Simulation summary

anatase TiO2 [I41/amd], -3% biaxial strain in the (001) plane | GFN1-xTB (tight binding) | volume: 10 Å³/atom [experiment: unstrained TiO2 (I41/amd): volume 11.35 Å³/atom (298 K, diffraction)]
MoZrTaSe6, sheet | DFT-r2SCAN | density of states within about 0.2 eV of the Fermi level: 0.438 states/eV per atom | largest spin moment on one atom: 1.715 μB